PBE gives Hf₄Ni₇Ge₆ (space group Im-3m) a mean atomic volume of 14.5 Å³/atom.
PBEsol gives Hf₂NbVN₄ (space group C2/m) (-1.6% [010] uniaxial strain) a mean atomic volume of 10.4 Å³/atom.
PBEsol gives Cs₂ZrI₆ (space group Fm-3m) (+1.6% (001) biaxial strain) a mean atomic volume of 43.1 Å³/atom.
PBEsol predicts that Na₂SnPbI₆ (space group P4/mmm) (under 3 GPa) has a mean atomic volume of 41.0 Å³/atom.
MACE-MPA-0 (machine-learned potential) gives CuInO₂ (space group Cmc2₁) (under 2.5 GPa) (remark: doubtful) a mean atomic volume of 13.7 Å³/atom. As measured, CuInO2 (R-3m) at ambient pressure has a volume of 13.60 Å³/atom (diffraction).
MACE-MPA-0 (machine-learned potential) gives Ni₂Zn₃Si (space group Fd-3m) (under 6 GPa) a mean atomic volume of 12.3 Å³/atom.
optB88-vdW gives TiSi (space group Cmmm) a mean atomic volume of 14.8 Å³/atom.
PET-OMat-S (machine-learned potential) predicts that La2CrO6 (space group I-42m) (-0.5% biaxial strain in the (001) plane) has a mean atomic volume of 15.9 Å³/atom. Experimentally, unstrained La2CrO6 (C2/c) has a volume of 14.26 Å³/atom (diffraction).